- AlCuNiIr (F-43m, cubic): SOGGA11 ΔEf -0.41 eV atom⁻¹
- Fe2NiGa (F-43m): r2SCAN+rVV10 atomic volume 11.6 Å³ per atom; vs experimental value: Fe2NiGa (Fm-3m): volume = 12.07 Å³/atom (diffraction)
- Zn3MgTe2SSe (Amm2, orthorhombic): DFT-LDA hole conductivity effective mass (directional harmonic mean) 0.229 m_0
- ScAlO3 (P21/m, monoclinic): DFT (r2SCAN) electron effective mass m* 2.89 m_0
- Ti2HfMg3N6 (C2/m, monoclinic): mBEEF hole conductivity effective mass (directional harmonic mean) 0.443 m_0
- Mg4N2BrI (R-3m, rhombohedral): PET-MAD-S 1.6 (machine-learned potential) (remark: without LO-TO splitting) highest-frequency Γ mode without LO–TO splitting 536 1/cm
- In3BN2SbP (Cm, monoclinic): PET-OMAD-S (machine-learned potential) frequency of the lowest Γ-point optical mode (negative values denote imaginary frequencies) 62.75 1/cm
- Ge4PbC3 (P3m1, trigonal), using the Ge4SnC3 cell parameters: DFT (PBEsol) (remark: doubtful) density of states N(E) averaged over approximately EF ± 0.2 eV 0.218 states/eV per atom
- InCd2KTeSe3 (Cm, monoclinic): DFT (r2SCAN) density 4.736 g cm⁻³, mean nearest-neighbor separation 2.698 Å, a 9.158 Å, length of lattice vector b 9.918 Å, lattice parameter c 7.138 Å, β angle of the conventional unit cell 126.5 degrees
- NbAs2 (C2/m), -1.5% biaxial strain in the (100) plane: N12 atomic volume 16.8 Å³ per atom; vs experimental value: unstrained NbAs2 (C2/m): volume = 18.01 Å³/atom (295 K, diffraction)
- PtSnMo6 (Pm-3, cubic): r2SCAN-L alloy formation enthalpy from the Pm-3n parent compounds Mo3Sn and Mo3Pt -7.655 meV/atom
- Zr2S3Se (P-3m1, trigonal): DFT (r2SCAN) hole conductivity effective mass (directional harmonic mean) 0.728 m_0
- AlNiGe (F-43m, cubic): DFT (r2SCAN) a 5.590 Å, density 6.019 g cm⁻³, mean nearest-neighbor separation 2.421 Å
- VAg3S2Se2 (Cmm2, orthorhombic): SevenNet-0 (machine-learned potential) ΔEf -0.39 eV atom⁻¹
- Hf2ZnGa5 (Cmmm): DFT (r2SCAN) density of states N(E) averaged over approximately EF ± 0.2 eV 0.400 states/eV per atom
- HgMgS2 (Pmc21, orthorhombic): hybrid DFT (HSE06) computed E_gap 2.22 eV
- La2Y2PSbBi2 (P2/m, monoclinic), +2.4% isotropic strain within the (100) plane: PET-MAD-S 1.6 (machine-learned potential) frequency of the lowest Γ-point optical mode (negative values denote imaginary frequencies) 47.45 1/cm
- KBrF2 (P63/mmc, hexagonal): BLYP (remark: without LO-TO splitting) highest-frequency Γ mode without LO–TO splitting 479 1/cm
- SnCaK2S4 (P2/m, monoclinic): r2SCAN+D3(BJ)-ATM computed Eg (direct) 0.966 eV
- Cr4TaTi (F-43m, cubic), +2% isotropic strain within the (110) plane: MACE-MPA-0 (machine-learned potential) frequency of the lowest Γ-point optical mode (negative values denote imaginary frequencies) 115.4 1/cm
- GaIn4As5 (Cm): DFT (r2SCAN) atomic volume 27.3 Å³ per atom
- Cu2MgPd3 (P-3m1, trigonal), using the Pd3AgCu2 cell parameters: hybrid DFT (HSE06) computed E_gap 0.00 eV
- AuTa (P4/mmm, tetragonal), 3/3 superlattice: DFT (PBEsol) density of states N(E) averaged over approximately EF ± 0.4 eV 0.572 states/eV per atom, Drude ħω_p (rms average over x, y and z) 3.915 eV, unscreened plasma energy in the basal plane 4.146 eV, Drude ħω_p (c-axis component) 3.407 eV, bulk resistivity × MFP, directional mean 16.26 10⁻¹⁶ Ω m², ρ0λ within the basal plane 14.24 10⁻¹⁶ Ω m²
- Al3GaSbAs3 (Pmm2, orthorhombic): r2SCAN+D4 highest zone-center phonon frequency of the computed cell 377.7 1/cm, alloy formation enthalpy from the Pmm2 parent compounds GaAl3As4 and GaAl3Sb4 13.39 meV/atom